First-principles data

- intermetallic Ti3V2Cr3 (space group Immm, no. 71): MACE-MPA-0 (machine-learned potential) cell volume per atom 13.9 Å3/atom
- KPF6 (space group R-3), +5.4% shear strain between [0001] and [11-20]: hybrid DFT (HSE06) theoretical band-gap energy 9.73 eV
- intermetallic LiNbRhTl (space group F-43m, no. 216): hybrid DFT (HSE06) formation energy -0.30 eV/atom
- intermetallic SrAu3Ga (space group P4/nmm, no. 129): DFT (PBEsol) electronic density of states near the Fermi level (within about 0.2 eV) 0.298 states/eV per atom, G_H 21.58 GPa, Hill Young's modulus E_H 59.42 GPa, C11 92.66 GPa, C12 62.92 GPa, C13 88.41 GPa
- intermetallic Hf3Mn3Ru4Ir2 (space group P4/mmm, no. 123): DFT (PBEsol) transverse wave speed c_T in a polycrystalline solid 2.643 km s⁻¹, elastic Debye temperature θ_D 357.0 K
- MgCu2-type PuNi2: MACE-MPA-0 (machine-learned potential) cell volume per atom 15.1 Å3/atom [experiment: volume = 15.29 Å³/atom (diffraction)]
- Cs2PF6 (space group Fm-3m): DFT (PBEsol) (remark: doubtful: the average over energy may be far from the value at the Fermi level itself, and can even change the other way) electronic density of states near the Fermi level (within about 0.2 eV) 0.472 states/eV per atom
- Zr2S3Se (space group Fmm2), at 8 GPa: rVV10 cell volume per atom 18.2 Å3/atom
- lead zirconium oxide Pb2Zr3O8 (space group C2/m, no. 12): PBEsol0 theoretical band-gap energy 5.12 eV
- K2CN2 (space group C2/m): DFT (PBEsol) G_H 14.35 GPa, Hill Young's modulus E_H 37.78 GPa, ν_VRH 0.316, aggregate compressional wave velocity V_P 4.874 km s⁻¹, transverse wave speed c_T in a polycrystalline solid 2.527 km s⁻¹
- cadmium zinc telluride Cd2Zn3Te5 (space group I-4m2, no. 119): Stillinger-Weber (force field) compression modulus 48 GPa
- Ag2YAsO4 (space group P2/m, no. 10): LAK (remark: doubtful: it includes the strain energy of another functional's geometry) formation energy -1.48 eV/atom
- intermetallic UAuCu4 (space group F-43m, no. 216), uniaxially strained by +2.4% along [001]: DFT-LDA (remark: not the ground state) electronic density of states near the Fermi level (within about 0.2 eV) 2.014 states/eV per atom, spin polarization near the Fermi level 83.87 %, largest local spin magnetic moment μ_spin 1.287 Bohr magnetons
- Na2PdF3Cl (space group Amm2, no. 38): DFT-LDA theoretical band-gap energy 0.56 eV
- strontium telluride Sr4Te3 (space group R-3m, no. 166), uniaxially strained by -0.8% along [1-100]: GAM cell volume per atom 43.2 Å3/atom
- Ba2AlGaSn2H2 (space group P3m1, no. 156), [0001] axis strained by +2.25%, remaining dimensions unchanged: DFT (PBEsol) theoretical E_g (direct) 0.499 eV